Calculated properties

formula; space group; system; experimental value; functional; cell volume per atom [Å³ per atom]
rock-salt zirconium nitride; -; -; volume = 11.99 Å³/atom (diffraction); PBEsol; 11.8
AgCu2Ti; I-4m2; -; -; PET-OMat-S (machine-learned potential); 14.5
MgO; Fm-3m; -; volume = 9.34 Å³/atom (diffraction); PBE+D3; 9.4
B20 AlPt; -; P = 2.5 GPa; -; PBEsol; 14.3
LuAsO4; I41/amd; -; volume = 12.53 Å³/atom (diffraction); PBE; 13.0
AlRu2Ta3; P4/mmm; -; -; AM05; 16.0
CuAu-ordered Ga0.5Al0.5As; -; +1.2% equibiaxial strain in (110); -; PBEsol; 23.3
TlSe-type thallium indium diselenide; -; -; volume = 27.77 Å³/atom (diffraction); r2SCAN; 28.9